Computed values

Q: What does PBEsol on HSE06 bands+SOC give for 3R-MoSe2?
A: The electron mobility at 300 K (mean over directions) is 150.9 cm²/(V s), the electron mobility at 300 K (in the basal plane) is 138.1 cm²/(V s), the electron mobility at 300 K (along c) is 176.6 cm²/(V s), the electron mobility at 300 K (in the strained plane, on average) is 138.1 cm²/(V s), the electron mobility at 300 K (normal to the strained plane) is 176.6 cm²/(V s) and the hole mobility at 300 K (mean over directions) is 190.4 cm²/(V s).
Measurements on MoSe2 (P63/mmc) find an electron mobility of 15 cm²/(V s) (298 K, n-type) and an electron mobility of 175 cm²/(V s) (single crystal, in the basal plane, 295 K, Hall mobility, Hall effect).

Task: estimate the PBEsol on HSE06 bands+SOC result for wurtzite BeS (P63mc) (remark: doubtful).
Answer: electron mobility at 300 K (mean over directions) 604.8 cm²/(V s), electron mobility at 300 K (in the basal plane) 489.1 cm²/(V s) and electron mobility at 300 K (along c) 836.1 cm²/(V s)

Q: What does PBEsol on HSE06 bands+SOC give for Ga2AlN3 (I-4m2)?
A: The electron mobility at 300 K (mean over directions) is 1344 cm²/(V s), the electron mobility at 300 K (in the basal plane) is 1342 cm²/(V s), the electron mobility at 300 K (along c) is 1347 cm²/(V s), the electron mobility at 300 K (in the strained plane, on average) is 1345 cm²/(V s), the electron mobility at 300 K (normal to the strained plane) is 1342 cm²/(V s) and the hole mobility at 300 K (mean over directions) is 78.72 cm²/(V s).

Q: What does PBEsol on HSE06 bands+SOC give for AlGaN2 (I-42d) ((100) biaxial strain, ε = +1.6%)?
A: The electron mobility at 300 K (mean over directions) is 1030 cm²/(V s), the electron mobility at 300 K (in the strained plane, on average) is 1021 cm²/(V s) and the electron mobility at 300 K (normal to the strained plane) is 1048 cm²/(V s).
As measured, Al0.5Ga0.5N (alloy, P63mc) has an electron mobility of 33.6 cm²/(V s) (film, doped, 1.4e+18 carriers per cm³, 295 K, Hall mobility, van der Pauw Hall effect).

Task: estimate the PBEsol on HSE06 bands+SOC result for AlBN2 (R3m) (P = 3 GPa).
Answer: electron mobility at 300 K (mean over directions) 271.8 cm²/(V s), electron mobility at 300 K (in the basal plane) 237.2 cm²/(V s) and electron mobility at 300 K (along c) 340.9 cm²/(V s)

Task: estimate the PBEsol on HSE06 bands+SOC result for SrSiO3 (Pm-3m).
Answer: electron mobility at 300 K (mean over directions) 355.4 cm²/(V s), electron mobility at 300 K (along the stress) 355.4 cm²/(V s) and electron mobility at 300 K (across the stress, on average) 355.4 cm²/(V s)

Q: What does PBEsol on HSE06 bands+SOC give for B1 MgSe (-2% uniaxial deformation along [111])?
A: The electron mobility at 300 K (mean over directions) is 146.1 cm²/(V s), the electron mobility at 300 K (along the stress) is 140.3 cm²/(V s), the electron mobility at 300 K (across the stress, on average) is 148.9 cm²/(V s), the hole mobility at 300 K (mean over directions) is 41.22 cm²/(V s), the hole mobility at 300 K (along the stress) is 82.71 cm²/(V s) and the hole mobility at 300 K (across the stress, on average) is 20.48 cm²/(V s).

Q: What does PBEsol on HSE06 bands+SOC give for SnSi3 (P-4m2) (P = 2 GPa) (remark: doubtful)?
A: The electron mobility at 300 K (mean over directions) is 2033 cm²/(V s), the electron mobility at 300 K (in the basal plane) is 1417 cm²/(V s), the electron mobility at 300 K (along c) is 3264 cm²/(V s), the hole mobility at 300 K (mean over directions) is 3644 cm²/(V s), the hole mobility at 300 K (in the basal plane) is 3639 cm²/(V s) and the hole mobility at 300 K (along c) is 3654 cm²/(V s).

Task: estimate the PBEsol on HSE06 bands+SOC result for ZrAuAl (F-43m) (+2% biaxial strain in the (001) plane).
Answer: electron mobility at 300 K (mean over directions) 378.1 cm²/(V s), electron mobility at 300 K (in the strained plane, on average) 399.6 cm²/(V s), electron mobility at 300 K (normal to the strained plane) 335.2 cm²/(V s), hole mobility at 300 K (mean over directions) 977.1 cm²/(V s), hole mobility at 300 K (in the strained plane, on average) 889.3 cm²/(V s) and hole mobility at 300 K (normal to the strained plane) 1153 cm²/(V s)

Q: What does PBEsol on HSE06 bands+SOC give for Sn3As4 (P-43m)?
A: The electron mobility at 300 K (mean over directions) is 2265 cm²/(V s) and the hole mobility at 300 K (mean over directions) is 31.85 cm²/(V s).

Task: estimate the PBEsol on HSE06 bands+SOC result for ZnSe (strained +5.4% in shear between [110] and [001]).
Answer: electron mobility at 300 K (mean over directions) 735.8 cm²/(V s) and hole mobility at 300 K (mean over directions) 105.2 cm²/(V s)
Experiment gives ZnSe (F-43m) a hole mobility of 28 cm²/(V s) (300 K, undoped). Experiment gives unstrained ZnSe (F-43m) an electron mobility of 0.053 m²/(V s) (300 K).

Q: What does PBEsol on HSE06 bands+SOC give for TlRbS (R3m)?
A: The electron mobility at 300 K (mean over directions) is 76.50 cm²/(V s), the electron mobility at 300 K (in the basal plane) is 78.24 cm²/(V s) and the electron mobility at 300 K (along c) is 73.03 cm²/(V s).